First-principles data

## CuAl₂Se₃Br (Cm)
SevenNet-0 (machine-learned potential) results
volume: 25.2 Å³/atom

## SrOs2O6 (P-31m)
r²SCANh results
volume: 13.8 Å³/atom

## B3P2Sb (P3m1)
r²SCAN results
volume: 13.7 Å³/atom

## LuAlCl₆ (C2)
r²SCAN+D3(BJ) results
volume: 25.3 Å³/atom

## YAlO₃ (Pnma), +1.2% strain applied along the [100] axis
r²SCAN results
volume: 10.2 Å³/atom
observed: unstrained YAlO3 (P63/mmc): volume = 12.34 Å³/atom (diffraction)

## VPt₅ (Cmmm)
HSEsol results
volume: 14.6 Å³/atom

## ordered MgSi₀.₅Ge₀.₅P₀.₅Sb₁.₅ (P1)
HSE06 results
volume: 28.0 Å³/atom

## Na₂AcYSe₄ (P2/m)
SevenNet-0 (machine-learned potential) results
volume: 28.7 Å³/atom

## VIrSi (F-43m)
PET-OMat-S (machine-learned potential) results
volume: 15.8 Å³/atom

## LaCdSi (P6₃/mmc)
PET-OMat-S (machine-learned potential) results
volume: 25.0 Å³/atom

## ordered In₀.₂Al₀.₈Sb₀.₆As₀.₄ (I4̄m2)
PET-OMAD-S (machine-learned potential) results
volume: 27.6 Å³/atom

## InGa₆As₅Sb₂ (Imm2), under 4.5 GPa pressure
r²SCAN+rVV10+SOC results
volume: 23.5 Å³/atom

## ordered Ga₀.₇₅Al₀.₂₅As (Cm)
MACE-MPA-0 (machine-learned potential) results
volume: 23.8 Å³/atom

## Ga₃NAs₂ (I4̄m2), +0.5% biaxial strain parallel to (001)
PBEsol results
volume: 18.4 Å³/atom

## α-B (R-3m), +2.4% biaxial strain in the (0001) plane
OFR2 results
volume: 7.6 Å³/atom
observed: unstrained B (R-3m): volume = 7.32 Å³/atom (diffraction)

## ScCdAg₂ (P4mm)
vdW-DF2 results
volume: 21.7 Å³/atom